First-principles data

At the PBE+U level, ErGdV2Mn2 in C2/m shows a lattice parameter a of 9.204 angstrom, a b-axis lattice constant of 5.372 angstrom, a c-axis length of 8.854 angstrom and a conventional unit-cell parameter β of 90.20 °.

As measured, CaIrO3 (Cmcm) at ambient pressure has a volume of 11.31 Å³/atom (205 K, diffraction). According to optB88-vdW, post-perovskite CaIrO<sub>3</sub> (at 16 GPa) (remark: doubtful) has a V/N of 10.7 Å³/atom.

According to PBEsol+D3(BJ), SiGeC<sub>4</sub>N<sub>8</sub> in P-43m has a theoretical minimum direct band gap of 4.370 eV.

According to SCAN, IrAgGa<sub>6</sub> in P-6m2 (at 6 GPa) has a density of states within about 0.2 eV of the Fermi energy of 0.341 states/eV per atom.

According to GW (G₀W₀@PBE), Al₄TeSeS₂ in P3m1 (biaxial ε∥ = +1%, (0001) plane) has a theoretical minimum direct band gap of 2.333 eV.

At the PBE+D3(BJ) level, NbW2MoSe8 in P3m1 (-1.2% biaxial strain in the (0001) plane) shows a lattice parameter a of 3.275 angstrom, a c-axis length of 25.50 angstrom, a calculated density of 8.333 g cm⁻³, a mean distance to the closest neighbouring atom of 2.541 angstrom, a shortest center-to-vertex distance in the Mo coordination polyhedron of 2.526 angstrom and a largest Mo–ligand distance in the first coordination shell of 2.527 angstrom.

At the r²SCAN+SOC level, AgCuSn in I4mm shows a density of states within about 0.2 eV of the Fermi energy of 0.285 states/eV per atom and a ⟨v<sub>F</sub>⟩ of 10.66 10⁵ m/s.

According to DFT (PBEsol), In<sub>2</sub>GaSb<sub>3</sub> in Imm2 (+2.4% [100] uniaxial strain) has a lattice parameter a of 4.630 angstrom, a b-axis lattice constant of 13.54 angstrom, a c-axis length of 6.290 angstrom, a calculated density of 5.601 g cm⁻³, a mean distance to the closest neighbouring atom of 2.717 angstrom and a shortest center-to-vertex distance in the Ga coordination polyhedron of 2.649 angstrom.

According to DFT (PBE), HfZr<sub>2</sub>TaN<sub>4</sub> in P3m1 ((0001) biaxial strain, ε<sub>∥</sub> = -1.5%, ε<sub>⊥</sub> = 0) has a density of states within about 0.4 eV of the Fermi energy of 0.324 states/eV per atom, a strain-induced change in total energy of 11.37 meV/atom and a mean in-plane stress σ<sub>∥</sub> (positive = tensile) of -10.55 GPa.

At the SCAN level, Se in P3<sub>1</sub>21 (remark: doubtful: it relaxed to a cell whose proportions differ from the given one's by over 8%) shows an electron band mass of 0.26 mₑ.

According to RPBE, a sheet of HfS<sub>2</sub> (uniaxial ε = +2% along the shortest lattice translation) has a strain-induced change in total energy of 3.072 meV/atom and an in-plane uniaxial stress (+ tensile, − compressive) of 1.424 N/m.

According to PBEsol0, BaSrHf₂O₆ in I-42m (biaxial ε∥ = -1%, (110) plane) has a theoretical bandgap of 6.03 eV.

At the r²SCAN+D3(BJ) level, InAlGe in P6<sub>3</sub>/mmc (remark: doubtful: it relaxed to a cell whose proportions differ from the given one's by over 8%) shows a V/N of 23.0 Å³/atom.

At the PBE+D3(BJ) level, Al<sub>4</sub>N<sub>3</sub>P in P3m1 shows a mean distance to the closest neighbouring atom of 1.990 angstrom, a lattice parameter a of 3.124 angstrom and an average distance from the Al site to its 3 nearest neighbors of 1.990 angstrom.

According to MACE-MPA-0 (machine-learned potential), a sheet of As<sub>2</sub>STe<sub>2</sub> has a wavenumber of the lowest-lying optical phonon at the Brillouin zone centre (negative if imaginary) of -71.05 cm⁻¹.

At the DFT (PBEsol) level, HfNb<sub>3</sub>O<sub>8</sub> in C2/m shows a density of states within about 0.4 eV of the Fermi energy of 0.539 states/eV per atom.